L12 FePt₃ (Pm-3m, #221), uniaxial [110] strain of +3% by TPSS (remark: not the ground state) → density of states within about 0.2 eV of the Fermi level 1.022 states/eV per atom, mean Fermi velocity 3.364 10⁵ m/s, spin polarisation near the Fermi level -35.50 %, largest spin moment on one atom 3.281 μB; vs expt.: unstrained FePt3 (Pm-3m): ordered moment 3.3 μB (for Fe, neutron diffraction)
Sn₂Pb₃Si₃ (tin lead silicide) (Cmm2, #35), under biaxial strain of +1% in the (001) plane, other dimensions fixed by r2SCAN+rVV10 → density of states within about 0.2 eV of the Fermi level 0.127 states/eV per atom
PdNb₂S₄Se₂ (C2/m, #12) by vdW-DF-cx → density of states within about 0.2 eV of the Fermi level 0.171 states/eV per atom
Gd₂BiO₂ (gadolinium bismuth oxide) (I4/mmm, #139), under biaxial strain of -2% in the (001) plane by r2SCAN meta-GGA → density of states within about 0.2 eV of the Fermi level 0.121 states/eV per atom, spin polarisation near the Fermi level -3.38 %, largest spin moment on one atom 6.907 μB, energy relative to the unstrained cell 9.737 meV/atom, mean in-plane stress, positive in tension -3.862 GPa
Hf2MnPd (Fm-3m) by HISS → density of states within about 0.2 eV of the Fermi level 0.911 states/eV per atom, mean Fermi velocity 2.737 10⁵ m/s, shear modulus (Hill average) 81.02 GPa, Young's modulus (Hill average) 207.3 GPa, elastic constant C11 263.2 GPa, elastic constant C12 103.4 GPa
VIr3 (Pmmn) by BLYP → density of states within about 0.2 eV of the Fermi level 0.621 states/eV per atom
Cu3Au-type Ni₃Sn, uniaxial [001] strain of +0.8% by DFT (PBEsol) → density of states within about 0.2 eV of the Fermi level 0.691 states/eV per atom, mean Fermi velocity 1.479 10⁵ m/s, energy relative to the unstrained cell 0.429 meV/atom, uniaxial stress, positive in tension 1.420 GPa
Ag₅Si (silver silicide) (P-62m, #189) by HISS+SOC → density of states within about 0.2 eV of the Fermi level 0.270 states/eV per atom